DFT results

Within rigid-ion Morse (force field), cubic Ba₂ZrSnO₆ [Fm-3m] (-1% biaxial strain in the (001) plane) is found to have a V/N of 14.2 Å³/atom.
wurtzite ZnTe [P63mc] was studied in r2SCAN, where its V/N equals 28.6 Å³/atom. Measurements on it find a volume of 27.59 Å³/atom (diffraction).
trigonal ordered MoS₀.₂₅Se₀.₂₅Te₁.₅ [P3m1] was studied in LDA, where its V/N equals 22.2 Å³/atom.
tetragonal Au₅HI₄ [I4/mmm] was studied in PET-OMAD-S+D3(BJ) (machine-learned potential), where its V/N equals 28.3 Å³/atom.
Within r2SCAN, cubic KF [Fm-3m] (at 4 GPa) is found to have a V/N of 17.2 Å³/atom. In the lab, KF (Fm-3m) at ambient pressure shows a volume of 19.11 Å³/atom (diffraction).
Within MACE-MPA-0 (machine-learned potential), tetragonal BiO₂ [I4₁/amd] is found to have a V/N of 18.0 Å³/atom. In the lab, BiO2 (P21/m) shows a volume of 23.80 Å³/atom (298 K, diffraction).
trigonal Pb₂ZnS₃ [P-3m1] was studied in PBE, where its V/N equals 23.2 Å³/atom.
Within PBEsol+SOC, bcc Mg is found to have a V/N of 22.4 Å³/atom. When Mg (P63/mmc) is measured, the volume is 23.79 Å³/atom (diffraction).